{"compound": "LaOs2Si2", "space_group": "I4/mmm", "method": "r2SCAN meta-GGA", "a-axis length [angstrom]": 4.234, "cell length c [angstrom]": 10.02, "ρ [g cm⁻³]": 10.64, "average nearest-neighbor distance [angstrom]": 2.570, "expt.": "a = 4.199 Å"}